First-principles data

Ni3In (#221) / WC / density of states within about 0.2 eV of the Fermi level 1.060 states/eV per atom / mean Fermi velocity 2.258 10⁵ m/s / spin polarisation near the Fermi level -45.11 % / largest spin moment on one atom 0.239 μB
MgCd2Sn (#123) / r2SCAN meta-GGA / density of states within about 0.2 eV of the Fermi level 0.367 states/eV per atom / shear modulus (Hill average) 11.74 GPa / Young's modulus (Hill average) 32.81 GPa / elastic constant C11 85.27 GPa / elastic constant C12 36.81 GPa / elastic constant C13 39.41 GPa
Zn4LaCd (#123) / OFR2 / density of states within about 0.2 eV of the Fermi level 0.400 states/eV per atom
FeAl (#221) / DFT (PBEsol) / density of states within about 0.2 eV of the Fermi level 1.099 states/eV per atom / mean Fermi velocity 3.122 10⁵ m/s / spin polarisation near the Fermi level -72.91 % / largest spin moment on one atom 0.757 μB; vs observed: ordered moment = 0 μB (for Fe)
AgCuAl6 (#225) / r2SCAN meta-GGA (remark: doubtful) / density of states within about 0.2 eV of the Fermi level 0.397 states/eV per atom
CuGaAl (#216) / HSE06 hybrid DFT / density of states within about 0.2 eV of the Fermi level 0.242 states/eV per atom / mean Fermi velocity 13.61 10⁵ m/s / shear modulus (Hill average) 46.87 GPa / Young's modulus (Hill average) 120.3 GPa / elastic constant C11 136.9 GPa / elastic constant C12 70.25 GPa
InGa3N3As (#156) / DFT-LDA / density of states within about 0.2 eV of the Fermi level 0.115 states/eV per atom
ordered In0.5Al1.5NAs (#156), +0.5% biaxial strain in the (11-20) plane / DFT (PBEsol) / density of states within about 0.2 eV of the Fermi level 0.091 states/eV per atom / energy relative to the unstrained cell 0.475 meV/atom / mean in-plane stress, positive in tension 0.846 GPa
Hf4Ga2CN (P-3m1) / r2SCAN meta-GGA (remark: doubtful: the average over energy may be far from the value at the Fermi level itself, and can even change the other way) / density of states within about 0.2 eV of the Fermi level 0.325 states/eV per atom
Nb2Ta4Mo3 (#164) / HISS / density of states within about 0.2 eV of the Fermi level 0.767 states/eV per atom
PtAg3 (#221), +2% uniaxial strain along [001], other dimensions held / vdW-DF2 / density of states within about 0.2 eV of the Fermi level 0.287 states/eV per atom / mean Fermi velocity 9.811 10⁵ m/s / energy relative to the unstrained cell 2.565 meV/atom / uniaxial stress, positive in tension 2.049 GPa
Zn3Ir (#139), on the lattice of Zn3Al / DFT (PBEsol) / density of states within about 0.2 eV of the Fermi level 0.394 states/eV per atom / mean Fermi velocity 6.611 10⁵ m/s / Drude plasma energy (mean over directions) 5.794 eV / Drude plasma energy (in the basal plane) 5.476 eV / Drude plasma energy (along c) 6.384 eV / resistivity times mean free path, ρλ (mean over directions) 10.35 10⁻¹⁶ Ω m²
SrPdPt2O6 (#65), +4.5% biaxial strain in the (100) plane, other dimensions held / SCAN / density of states within about 0.2 eV of the Fermi level 0.183 states/eV per atom
RhPt (#141) / r2SCAN meta-GGA / density of states within about 0.2 eV of the Fermi level 1.656 states/eV per atom / mean Fermi velocity 3.796 10⁵ m/s
HfCdZn (#129) / vdW-DF-cx / density of states within about 0.2 eV of the Fermi level 0.489 states/eV per atom
Mg2Ti3Ag (#123) / PBEsol+SOC / density of states within about 0.2 eV of the Fermi level 1.085 states/eV per atom / largest spin moment on one atom 0.680 μB / largest orbital moment on one atom, in size 0.008 μB
Heusler Co2MnSb, at 1.5 GPa / DFT-LDA / density of states within about 0.2 eV of the Fermi level 1.007 states/eV per atom / mean Fermi velocity 2.329 10⁵ m/s / spin polarisation near the Fermi level -52.64 % / largest spin moment on one atom 3.266 μB
Pt2CuLi (#225), on the lattice of Pt2CuZn / DFT-LDA / density of states within about 0.2 eV of the Fermi level 0.758 states/eV per atom / mean Fermi velocity 3.656 10⁵ m/s
MgIn2 (#189) / HSE06 hybrid DFT (remark: doubtful) / density of states within about 0.2 eV of the Fermi level 0.469 states/eV per atom
YPd2Sn (#225) / HSE06 hybrid DFT / density of states within about 0.2 eV of the Fermi level 0.390 states/eV per atom / mean Fermi velocity 6.505 10⁵ m/s
ZrN (#189), -1.2% biaxial strain in the (0001) plane / r2SCAN-L / density of states within about 0.2 eV of the Fermi level 0.665 states/eV per atom / energy relative to the unstrained cell 5.427 meV/atom / mean in-plane stress, positive in tension -5.316 GPa
GaB2Sb3 (#156) / DFT-LDA / density of states within about 0.2 eV of the Fermi level 0.111 states/eV per atom
CoPd2In2 (#156) / WC / density of states within about 0.2 eV of the Fermi level 0.854 states/eV per atom / spin polarisation near the Fermi level -46.02 % / largest spin moment on one atom 1.294 μB
VMn2 (#139) / HSE06 hybrid DFT / density of states within about 0.2 eV of the Fermi level 0.768 states/eV per atom / mean Fermi velocity 3.897 10⁵ m/s / shear modulus (Hill average) 156.8 GPa / Young's modulus (Hill average) 392.4 GPa / elastic constant C11 511.7 GPa / elastic constant C12 124.4 GPa
Ba4LiZn (P4/mmm) / HSE06 hybrid DFT / density of states within about 0.2 eV of the Fermi level 1.065 states/eV per atom / shear modulus (Hill average) 7.31 GPa / Young's modulus (Hill average) 17.96 GPa / elastic constant C11 24.34 GPa / elastic constant C12 4.34 GPa / elastic constant C13 5.74 GPa
L12 Co3Pt / DFT (PBEsol) / density of states within about 0.2 eV of the Fermi level 1.197 states/eV per atom / mean Fermi velocity 3.318 10⁵ m/s / spin polarisation near the Fermi level -64.70 % / shear modulus (Hill average) 113.4 GPa / Young's modulus (Hill average) 293.3 GPa / elastic constant C11 322.7 GPa
Ru2Ga2Ge (#164) / r2SCAN meta-GGA / density of states within about 0.2 eV of the Fermi level 0.474 states/eV per atom / Drude plasma energy (mean over directions) 5.085 eV / Drude plasma energy (in the basal plane) 5.407 eV / Drude plasma energy (along c) 4.371 eV / resistivity times mean free path, ρλ (mean over directions) 11.50 10⁻¹⁶ Ω m² / resistivity times mean free path, ρλ (in the basal plane) 10.51 10⁻¹⁶ Ω m²
Heusler MnCo2Si (Fm-3m), +4.5% biaxial strain in the (110) plane / BLYP / density of states within about 0.2 eV of the Fermi level 0.340 states/eV per atom / mean Fermi velocity 4.872 10⁵ m/s / spin polarisation near the Fermi level 93.79 % / largest spin moment on one atom 3.069 μB / energy relative to the unstrained cell 41.19 meV/atom / mean in-plane stress, positive in tension 11.40 GPa; vs observed: unstrained MnCo2Si (Heusler, Fm-3m): ordered moment = 3.57 μB (for Mn)
Al4NAs3 (Amm2), +1.5% biaxial strain in the (001) plane, other dimensions held / mBEEF (remark: doubtful: the average over energy may be far from the value at the Fermi level itself, and can even change the other way) / density of states within about 0.2 eV of the Fermi level 0.059 states/eV per atom
PtIn4 (#221), on the lattice of CoIn4 / r2SCAN meta-GGA / density of states within about 0.2 eV of the Fermi level 0.423 states/eV per atom / Drude plasma energy (mean over directions) 6.312 eV / resistivity times mean free path, ρλ (mean over directions) 12.14 10⁻¹⁶ Ω m²
ordered ScTe0.5S0.5 (#194), -1.2% biaxial strain in the (0001) plane / HSE06 hybrid DFT / density of states within about 0.2 eV of the Fermi level 0.219 states/eV per atom / energy relative to the unstrained cell 2.894 meV/atom / mean in-plane stress, positive in tension -1.866 GPa
WSiC2 (#26) / DFT (PBEsol) / density of states within about 0.2 eV of the Fermi level 0.308 states/eV per atom / shear modulus (Hill average) 116.8 GPa / Young's modulus (Hill average) 302.2 GPa / Poisson's ratio (Hill average) 0.293 / longitudinal speed of sound in a polycrystal 6.672 km/s / transverse speed of sound in a polycrystal 3.610 km/s